DFT results

Task: estimate the PBE0@PBE result for a nanosheet of HfS₄Zr in C2/m, No. 12 (1L).
Answer: electron affinity 4.54 eV

Task: estimate the PBE+D3(BJ) result for a sheet of InTe in R3m (1 layer).
Answer: electron affinity 3.87 eV

Task: estimate the rVV10 result for a nanosheet of Ge₂SSe in P2₁/m, No. 11 (2-layer-thick film).
Answer: electron affinity 3.60 eV

Q: What does HSE06@PBE give for the wurtzite GaN (101̄0) surface in P6₃mc, No. 186 (11.0 Å slab)?
A: The electron affinity is 3.71 eV.
Experiment gives the (10-10) surface of GaN (P63mc) an electron affinity of 4.06 eV ((10-10) face, scanning tunnelling spectroscopy in vacuum).

Q: What does PBE0@PBE give for the (001) surface of α-cristobalite SiO2 in P41212 (8.8 Å film)?
A: The electron affinity is 3.66 eV.
As measured, SiO2 (phase not stated) has an electron affinity of 0.9 eV.

Task: estimate the HSE06@PBE result for the rock-salt PbS (001) surface (8.8 Å slab).
Answer: electron affinity 3.28 eV
Experiment gives PbS (Fm-3m) an electron affinity of 4.6 eV (300 K).

Task: estimate the DFT (PBEsol) result for the S₂SnSr (010) surface in P2₁/c, No. 14 (5.8 Å slab).
Answer: electron affinity 2.31 eV

Q: What does DFT (PBE) give for the AlO₃Sc perovskite (001) surface (4.9 Å slab)?
A: The electron affinity is 2.91 eV.

Task: estimate the AM05 result for the Ge₃SSeTe (112̄0) surface in P3m1, No. 156 (7.9 Å slab).
Answer: electron affinity 3.96 eV

Q: What does PBE0@PBE give for a nanosheet of CdI2-type HfS₂ (3-layer-thick film)?
A: The electron affinity is 4.54 eV.

Task: estimate the HSE06+D3(BJ) result for the (11-20) surface of InGa2Al2As5 in R3m (8.2 Å film).
Answer: electron affinity 3.75 eV

Task: estimate the DFT (PBE) result for a nanosheet of S₃Se₄TeZr₄ (remark: doubtful).
Answer: electron affinity 5.16 eV

Task: estimate the DFT (PBEsol) result for the (010) surface of Ga4AlAs4Sb in Cm (4.1 Å film).
Answer: electron affinity 3.74 eV

Task: estimate the SCAN result for the As₂In₃Sb (100) surface in I4̄m2, No. 119 (6.6 Å slab).
Answer: electron affinity 4.42 eV

Task: estimate the PBE+D3(BJ) result for a nanosheet of HfSSe in P2₁/m, No. 11 (2-layer-thick film).
Answer: electron affinity 5.08 eV

Task: estimate the PBEsol+D3(BJ) result for the CdSe₃Zn₂ (010) surface in Imm2, No. 44 (6.2 Å slab).
Answer: electron affinity 3.67 eV

Q: What does DFT (r2SCAN) give for the CdCu₂S₄Ti (100) surface in I4̄2m, No. 121 (10.9 Å slab)?
A: The electron affinity is 5.58 eV.

Task: estimate the DFT (PBE) result for the GeO₄Si (001) surface in P2₁/c, No. 14 (4.7 Å slab).
Answer: electron affinity 3.86 eV

Task: estimate the hybrid DFT (HSE06) result for the m-HfO₂ (001) surface (10.3 Å slab).
Answer: electron affinity 2.84 eV
In experiments on HfO2 (phase not stated), the electron affinity is 2.7 eV.

Task: estimate the PBE+D4 result for the ClCs (110) surface in Pm3̄m, No. 221 (11.2 Å slab).
Answer: electron affinity 0.94 eV

Q: What does DFT (PBEsol) give for the O₄SiSn (010) surface in Cmmm, No. 65 (9.7 Å slab)?
A: The electron affinity is 5.66 eV.

Task: estimate the HSE03 result for a nanosheet of Pt₃S₂Se₆Sn (remark: doubtful).
Answer: electron affinity 4.61 eV

Q: What does rSCAN give for the C₂N₃Rb (010) surface in Pbcm, No. 57 (9.8 Å slab)?
A: The electron affinity is 1.63 eV.

Q: What does DFT (r2SCAN) give for the Ge₃Sn (112̄0) surface in P3m1, No. 156 (6.2-Å-thick slab passivated with hydrogen)?
A: The electron affinity is 3.08 eV.

Q: What does SCAN give for the rock-salt PbSe (001) surface in Fm3̄m, No. 225 (9.2 Å slab)?
A: The electron affinity is 3.66 eV.
Experimentally, PbSe (Fm-3m) has an electron affinity of 4.2 eV.

Task: estimate the PBE+D3 result for a nanosheet of GeSSe₅Sn₂ (remark: doubtful).
Answer: electron affinity 5.45 eV

Task: estimate the DFT (PBE) result for the (110) surface of zinc-blende BP in F-43m (14.4 Å film).
Answer: electron affinity 4.91 eV

Task: estimate the DFT (PBEsol) result for the (11-20) surface of CdZnO2 in R3m (6.7 Å film).
Answer: electron affinity 4.90 eV

Task: estimate the DFT (PBE) result for the CGe₅Si₂ (112̄0) surface in P3m1, No. 156 (7.5 Å slab).
Answer: electron affinity 4.22 eV

Task: estimate the vdW-DF-C09 result for the cubic AlSb (110) surface (6.5 Å slab).
Answer: electron affinity 4.75 eV
In experiments on it, the electron affinity is 3.6 eV (single crystal, (110) face, 300 K).

Task: estimate the RPBE result for the Ge₂Si₃ (110) surface in C2/m, No. 12 (7.7-Å-thick slab passivated with hydrogen).
Answer: electron affinity 3.16 eV

Task: estimate the DFT (PBE) result for the cubic S₂Ti (001) surface (9.8 Å slab).
Answer: electron affinity 5.74 eV